DFT results

Formula & Symmetry & Case & Theory & Atomic volume [Å³ per atom] & measured \\
\hline
ordered ZnTe$_{0.8}$S$_{0.2}$ & #156 & - & r²SCAN+rVV10 & 26.3 & - \\
AuAsO4 & C2/c & - & r2SCAN & 15.4 & - \\
ZrRuCu & #63 & - & r2SCAN & 16.0 & - \\
Pt$_{5}$Ge & #12 & - & r2SCAN & 15.3 & - \\
La3Si2 & P4/mbm & - & r²SCAN+rVV10 & 27.9 & - \\
SrSnGeO$_{5}$ & #15 & - & r²SCAN+rVV10 & 13.4 & - \\
Nd$_{2}$Rh$_{2}$Pd$_{4}$B & #123 & - & r2SCAN & 16.5 & - \\
MnFeCo$_{2}$ & #123 & - & OFR2 & 11.2 & - \\
BaPd$_{5}$ & #191 & - & r2SCAN & 19.4 & - \\
Pr$_{3}$Ni$_{2}$B$_{2}$N$_{3}$ & #139 & - & r2SCAN & 13.7 & - \\
HfRhGe & #189 & - & r2SCAN & 16.3 & - \\
BiScS$_{3}$ & #62 & - & r²SCAN+rVV10 & 23.2 & - \\
ZrV$_{2}$O$_{6}$ & #8 & - & r2SCAN & 11.3 & - \\
GeNbTe$_{6}$ & #6 & - & r²SCAN+rVV10 & 28.6 & - \\
Hg$_{3}$In$_{4}$S & #65 & - & r²SCAN+rVV10 & 25.1 & - \\
CdTeSe$_{2}$ & #4 & no spin & HSE06+D3 & 30.1 & - \\
Ba$_{3}$CaNb$_{2}$O$_{9}$ & #164 & - & r²SCANh & 14.7 & - \\
CsTe$_{2}$O$_{6}$ & #166 & - & r2SCAN & 15.7 & volume 15.51 Å³/atom (110 K, diffraction) \\
beta-B$_{2}$O$_{3}$ & - & - & r2SCAN & 7.5 & B2O3 (P3121): volume 9.05 Å³/atom (diffraction) \\
Sr$_{5}$ZnTl$_{4}$ & #123 & - & r2SCAN & 32.8 & - \\
Cs$_{3}$(O$_{2}$)$_{2}$ & #43 & - & r²SCAN+rVV10 & 23.5 & - \\
Y$_{4}$Sb$_{3}$Te & #47 & - & r²SCAN+rVV10 & 29.4 & - \\
InCr(BO$_{3}$)$_{2}$ & #148 & - & r²SCAN+U+rVV10 & 9.5 & - \\
ordered Mg$_{0.5}$Hg$_{0.5}$Se & #31 & - & r²SCANh & 27.6 & - \\